Formula; Space group; System; experiment; Method; Remark; Result
alpha-manganese monotelluride; -; spins alternating (10-10) planes; MnTe (NiAs type, P63/mmc): ordered moment = 5 μB (for Mn); DFT (PBEsol); -; "electronic density of states near the Fermi level (within about 0.4 eV) 0.510 states/eV per atom; maximum local spin moment 4.169 Bohr magnetons; ΔE vs. FM start -32.69 meV per Mn atom"
hexagonal Cs₂YAsSe; P6̄m2; +2.4% uniaxial strain along [11-20]; -; DFT (PBE); -; volume 48.2 Å³/atom
rhombohedral divanadium trioxide; R3̄m; at 4 GPa; -; DFT (PBE); -; electronic density of states near the Fermi level (within about 0.2 eV) 0.359 states/eV per atom
tetragonal Hf₂GeSiO₈; I4̄; -; -; DFT (PBEsol); -; effective mass of electrons 1.22 m_e
IrPt; R-3m; -; -; DFT (PBEsol); -; "electronic density of states near the Fermi level (within about 0.2 eV) 1.315 states/eV per atom; mean carrier speed at the Fermi energy 4.877 10⁵ m/s"
monoclinic Cd₆TeS₃Se₂; Cm; -1% biaxial strain in the (001) plane; -; MACE-MPA-0 (machine-learned potential); -; "energy relative to the unstrained structure 1.012 meV per atom; average in-plane stress (tensile positive) -0.557 GPa"
trigonal Zr₃Mo₂AlN₆; P3m1; -1.5% uniaxial strain along [0001]; -; PET-OMAD-S (machine-learned potential); -; "energy relative to the unstrained structure 3.577 meV per atom; σ_uniaxial (tensile > 0) -6.957 GPa"
tetragonal LiAlSi; P4/nmm; -; -; DFT (PBE); -; electronic density of states near the Fermi level (within about 0.2 eV) 0.166 states/eV per atom
rhombohedral Sb₂Te₂S; R3m; -; -; PBE+D3(BJ); -; lowest zone-centre optic mode frequency (negative when imaginary) 51.86 cm-1
FeNiB2; Pmc21; -2.25% uniaxial strain along [100], other dimensions held; -; DFT (PBE); doubtful; electronic density of states near the Fermi level (within about 0.2 eV) 0.337 states/eV per atom
orthorhombic PbAl₂ZrO₆; Imm2; -; -; DFT (PBEsol); -; "unit-cell parameter a 5.367 Å; cell parameter along the b axis 7.436 Å; c-axis length 5.264 Å; density 7.090 g/cm^3; ⟨dNN⟩ 1.966 Å"
Zr2Si3C3Sn2; P3m1; at 6 GPa; -; DFT (PBEsol); -; volume 15.5 Å³/atom
monoclinic Fe₆Co; C2/m; -; -; PET-OMat-S (machine-learned potential); -; lowest zone-centre optic mode frequency (negative when imaginary) 122.3 cm-1
trigonal Zn₆SeS₂Te₃; P31m; -1.6% biaxial strain in the (0001) plane; -; Stillinger-Weber (force field); -; lowest zone-centre optic mode frequency (negative when imaginary) 80.70 cm-1
PdTe2; Pa-3; -; PdTe2 (P-3m1): volume = 23.90 Å³/atom (113 K, diffraction); PW91; -; volume 25.3 Å³/atom
Li2CSe3; C2/m; -; -; DFT (PBE); -; volume 23.5 Å³/atom
orthorhombic Mn₅FeSi₂; Amm2; -; -; DFT (PBEsol); doubtful: it relaxed to a cell whose proportions differ from the given one's by over 8%; volume 10.9 Å³/atom
orthorhombic BiGaPSb; Pmm2; on the lattice of InGaPSb; -; DFT (PBEsol); -; "⟨dNN⟩ 2.460 Å; mean distance d_avg of the 4 nearest atoms from the Bi site 2.783 Å"
In2GaAlSb4; P3m1; -1.2% biaxial strain in the (0001) plane; -; DFT (PBEsol); -; strain component in the direction normal to (0001) 0.627 %
monoclinic Pt₂PdNiSi₄; Pm; -1.5% biaxial strain in the (010) plane; -; DFT (LDA); -; "unit-cell parameter a 5.337 Å; cell parameter along the b axis 3.560 Å; c-axis length 5.765 Å; density 10.12 g/cm^3; ⟨dNN⟩ 2.349 Å; minimum distance from Pt to its nearest neighbors 2.328 Å"
rhombohedral SnZrSe₃; R3m; -; -; DFT (PBEsol); -; formation energy from the elements -0.79 eV/atom
monoclinic ScAl₇N₈; Cm; -; -; DFT (PBEsol); -; "density 3.294 g/cm^3; ⟨dNN⟩ 1.900 Å; unit-cell parameter a 20.86 Å; cell parameter along the b axis 3.157 Å; c-axis length 5.488 Å; β (conventional cell) 105.1 °"
MAB phase Mo₂AlB₂; -; -; -; PET-OMat-S (machine-learned potential); without LO-TO splitting; highest phonon wavenumber at q = 0 (without LO–TO splitting) 727 cm-1
rhombohedral Ge₂C₃; R3m; -1% biaxial strain in the (0001) plane; -; rVV10; -; "unit-cell parameter a 2.894 Å; c-axis length 47.48 Å; density 5.245 g/cm^3; ⟨dNN⟩ 1.801 Å; minimum distance from Ge to its nearest neighbors 1.869 Å; first-shell Ge bond distance (max.) 2.553 Å"
cubic Sb₄Si₃O₁₂; I4̄3d; -; -; DFT (PBE); -; direction-averaged hole mass mh (harmonic mean) 2.027 m_e
Ti3VO8; C222; -3% uniaxial strain along [100]; -; DFT (PBEsol); -; "unit-cell parameter a 5.171 Å; cell parameter along the b axis 9.601 Å; c-axis length 5.400 Å; density 3.995 g/cm^3; ⟨dNN⟩ 1.908 Å; minimum distance from V to its nearest neighbors 1.891 Å"
hexagonal boron nitride; P6₃/mmc; -0.5% biaxial strain in the (0001) plane; unstrained BN (hexagonal (α-BN), P63/mmc): band gap = 6.0 eV (approximate); GLLB-SC; -; calculated electronic band gap 6.52 eV
orthorhombic BaCaZr₂O₆; Cmmm; -; -; MS2; doubtful: it includes the strain energy of another functional's geometry; ΔE relative to P4/mmm -13.01 meV per atom
Ga2AlAs3; I-4m2; -; -; DFT (PBE); -; "unit-cell parameter a 4.066 Å; c-axis length 17.21 Å; density 4.568 g/cm^3; ⟨dNN⟩ 2.485 Å"
GeSc4Te7; P-3m1; -; -; DFT (LDA); -; volume 27.2 Å³/atom
trigonal titanium(IV) oxide; P3₂21; -; TiO2 (anatase, I41/amd): smallest direct gap = 3.5 eV; PBE0; -; calculated lowest direct bandgap 5.902 eV
orthorhombic BaSi₆N₈; Imm2; +1% biaxial strain in the (100) plane, other dimensions held; -; DFT (r2SCAN); -; "⟨dNN⟩ 1.792 Å; minimum distance from Si to its nearest neighbors 1.673 Å; first-shell Si bond distance (max.) 1.771 Å"